First-principles data

1. tetragonal WOCl$_4$ (tungsten oxytetrachloride) (space group I4): vdW-DF2 formation energy -1.50 eV/atom [measured: formation enthalpy = -671 kJ/mol (298 K)]
2. hcp ruthenium: DFT-PBE aggregate shear modulus 196 GPa, Young's modulus of a randomly oriented polycrystal 486 GPa, orientation-averaged Poisson's ratio 0.242, elastic stiffness coefficient c$_{11}$ 568 GPa, elastic stiffness coefficient c$_{12}$ 183 GPa, elastic stiffness coefficient c$_{13}$ 171 GPa [measured: shear modulus = 168.6 GPa, Young's modulus = 417 GPa (cph), Poisson's ratio = 0.25 (hcp), C11 = 562.6 GPa (hcp), C12 = 188 GPa (hexagonal, single crystal, 298 K), C13 = 167.4 GPa (hexagonal, single crystal, 293 K, ultrasonic)]
3. AuBe5-type ZrNi$_5$ (space group F-43m): r2SCAN+D3 formation energy -0.30 eV/atom [measured: formation enthalpy = -209.9 kJ/mol (powder, calorimetry)]
4. orthorhombic BaTm$_2$ZnO$_5$ (space group Pnma): PBE+D3 optical permittivity ε$_{opt}$ 4.51
5. chrysoberyl (beryllium aluminate): revTPSS elastic stiffness coefficient c$_{33}$ 498 GPa, elastic stiffness coefficient c$_{44}$ 138 GPa, elastic stiffness coefficient c$_{66}$ 140 GPa
6. rhombohedral K$_2$Ca(CO$_3$)$_2$ (space group R-3m): DFT-HSE06 formation energy -2.08 eV/atom
7. calcite-type cadmium carbonate: AM05 V/N 11.6 Å³ per atom [measured: volume = 11.39 Å³/atom (diffraction)]
8. rocksalt barium sulfide (space group Fm-3m): revPBE K$_0$ 38 GPa [measured: bulk modulus = 55.6 GPa]
9. orthorhombic CsTmCdTe$_3$ (space group Cmcm): LAK formation energy -1.20 eV/atom
10. Ce2O3 (space group P-3m1): DFT-PBE computed band-gap energy 0.00 eV [measured: band gap = 2.4 eV]
11. tetragonal Ca$_{12}$Al$_{14}$O$_{33}$ (C12A7) (space group I-4): optB88-vdW unit cell dimension a 12.048 Å, cell length c 11.945 Å
12. orthorhombic cesium sulfate: DFT-r2SCAN (remark: the highest of several in any direction) ν$_{LO}$(Γ) 1152 cm^-1
13. cubic perovskite potassium cobalt fluoride: optB88-vdW V/N 13.5 Å³ per atom [measured: volume = 13.49 Å³/atom (diffraction)]
14. BaNd2CuO5 (space group P4/mbm): DFT-HSE06 (remark: of the electrons alone, at long wavelengths) index of refraction (n) 2.11, double refraction 0.0254
15. cubic AgSbO$_3$ (silver antimonate) (space group Fd-3m): r2SCAN+rVV10, corrected for spin-orbit coupling formation energy -1.19 eV/atom
16. trigonal Cs$_3$Sb$_2$Br$_9$ (cesium antimony bromide) (space group P-3m1): BLYP unit cell dimension a 8.435 Å, cell length c 10.268 Å [measured: a = 7.896, c = 9.699 Å (trigonal layered halide perovskite, synchrotron powder XRD)]
17. hübnerite (manganese tungstate): PBE+D3 (remark: D3 may have made this false; of the electrons alone, at long wavelengths) index of refraction (n) 2.92, double refraction 0.441 [measured: refractive index = 2.22 (huebnerite, at 589 nm), size of the birefringence = 0.13 (hübnerite, single crystal, at 589 nm)]
18. LiNO3 (space group R-3c, #167): DFT-PBE V/N 10.1 Å³ per atom
19. hcp scandium (space group P6$_3$/mmc): BEEF-vdW unit cell dimension a 3.298 Å, cell length c 5.226 Å [measured: a = 3.3 Å (hcp, 298 K)]
20. fluorite cadmium fluoride (space group Fm-3m): revPBE+D3 zone-center transverse-optic mode frequency ω$_{TO}$ 199 cm^-1 [measured: zone-centre TO phonon = 206 cm⁻¹ (fluorite, 298 K)]
21. orthorhombic Co$_2$Si (dicobalt silicide) (space group Pnma): DFT-PBEsol magnetization M 0.14 μ_B/atom
22. orthorhombic Ni$_3$B (trinickel boride) (space group Pnma): revPBE V/N 9.6 Å³ per atom [measured: volume = 9.48 Å³/atom (293 K, diffraction)]
23. rocksalt sodium fluoride (space group Fm-3m), at the r2SCAN geometry: G₀W₀@HSE06 computed smallest valence-to-conduction band separation at the same k-point 12.37 eV [measured: band gap = 11.5 eV]
24. livingstonite (HgSb$_4$S$_8$): DFT-r2SCAN unit cell dimension a 22.089 Å, lattice parameter b 4.039 Å, cell length c 30.504 Å, lattice angle β 103.86 degrees